rhombohedral B4C (R-3m): calculated and measured properties

### Bulk modulus
| source | value | notes |
|---|---|---|
| vdW-DF3-opt2 | 230 GPa | calculated |
| LDA | 243 GPa | calculated |
| PBE | 226 GPa | calculated |
| HSE06 | 240 GPa | calculated |
| PBEsol | 233 GPa | calculated |
| r²SCANh | 238 GPa | calculated |
| r2SCAN | 234 GPa | calculated |
| optB86b-vdW | 227 GPa | calculated |
| rVV10 | 225 GPa | calculated |
| PBE0 | 240 GPa | calculated |
| BLYP | 215 GPa | calculated |
| LAK | 231 GPa | calculated |
| r²SCAN+D3 | 236 GPa | calculated |
| PBEsol, Reuss's bound at 300 K, on the crystal relaxed again in that | 225 GPa | calculated |
| expt. | 255 GPa | - |
| expt. | 247 GPa | - |
| expt. | 254 GPa | rhombohedral, 298 K |
| expt. | 248 GPa | - |

### Density
| source | value | notes |
|---|---|---|
| SCAN | 2.51 g/cm³ | calculated |
| r²SCAN+rVV10 | 2.49 g/cm³ | calculated |
| LDA | 2.567 g/cm³ | calculated |
| r2SCAN | 2.49 g/cm³ | calculated |
| expt. | 2.5 g/cm³ | fibre |

### Longitudinal speed of sound
| source | value | notes |
|---|---|---|
| BLYP | 13.8 km/s | calculated |
| rev-vdW-DF2 | 13.6 km/s | calculated |
| PBEsol | 13.6 km/s | calculated |
| vdW-DF2 | 13.8 km/s | calculated |
| RPBE | 13.6 km/s | calculated |
| BEEF-vdW | 13.7 km/s | calculated |
| AM05 | 13.6 km/s | calculated |
| r2SCAN | 14 km/s | calculated |
| revPBE+D3 | 13.6 km/s | calculated |
| LAK | 14.2 km/s | calculated |
| vdW-DF3-opt2 | 13.6 km/s | calculated |
| PBE | 13.7 km/s | calculated |
| SCAN | 14 km/s | calculated |
| LDA | 13.7 km/s | calculated |
| expt. | 13800 m/s, or 13.8 km/s | rhombohedral, 300 K, nominally B4C |
| expt. | 13780 m/s, or 13.78 km/s | rhombohedral, 300 K, near B4C |
| expt. | 13.42 km/s | ceramic, density 2.52 g/cm3 |

### Poisson's ratio
| source | value | notes |
|---|---|---|
| BLYP | 0.166 | calculated |
| SCAN | 0.182 | calculated |
| optB86b-vdW | 0.194 | calculated |
| PBEsol | 0.204 | calculated |
| PBE0 | 0.186 | calculated |
| LDA | 0.206 | calculated |
| revPBE+D3 | 0.194 | calculated |
| revTPSS | 0.201 | calculated |
| r²SCAN+D3 | 0.183 | calculated |
| HSE06 | 0.187 | calculated |
| r2SCAN | 0.181 | calculated |
| r²SCAN0 | 0.18 | calculated |
| PBE | 0.191 | calculated |
| BEEF-vdW | 0.185 | calculated |
| expt. | 0.207 | B4C type |

### Debye temperature
| source | value | notes |
|---|---|---|
| vdW-DF3-opt2 | 1409 K | calculated |
| PBEsol | 1397 K | calculated |
| r²SCAN+D4 | 1465 K | calculated |
| PBE | 1416 K | calculated |
| vdW-DF2 | 1460 K | calculated |
| HSE06 | 1471 K | calculated |
| revPBE | 1412 K | calculated |
| B3LYP | 1500 K | calculated |
| PBE0 | 1474 K | calculated |
| r2SCAN | 1462 K | calculated |
| LDA | 1413 K | calculated |
| r²SCANh | 1481 K | calculated |
| BLYP | 1453 K | calculated |
| vdW-DF-cx | 1392 K | calculated |
| expt. | 1300 K | rhombohedral |
| expt. | 1480 K | polycrystal, from elastic constants, ultrasonic pulse-echo overlap |
| expt. | 1370 K | calorimetric |

### Band gap
| source | value | notes |
|---|---|---|
| r²SCAN+D3 | 1.78 eV | calculated |
| LAK | 1.94 eV | calculated |
| QSGW with the vertex, on the r²SCAN structure | 2.74 eV | calculated |
| HSEsol | 2.48 eV | calculated |
| vdW-DF3-opt2 | 1.53 eV | calculated |
| HSE06+D3 | 2.51 eV | calculated |
| PBE | 1.52 eV | calculated |
| LDA | 1.46 eV | calculated |
| HSE06 with spin-orbit coupling, on the r²SCAN structure | 2.53 eV | calculated |
| revTPSS | 1.68 eV | calculated |
| QSGW, on the r²SCAN structure | 2.93 eV | calculated |
| HSE06 | 2.53 eV | calculated |
| PBE0 | 3.24 eV | calculated |
| r2SCAN | 1.79 eV | calculated |
| expt. | 2.1 eV | rhombohedral, 298 K, listed as direct |
| expt. | 2.09 eV | optical measurements |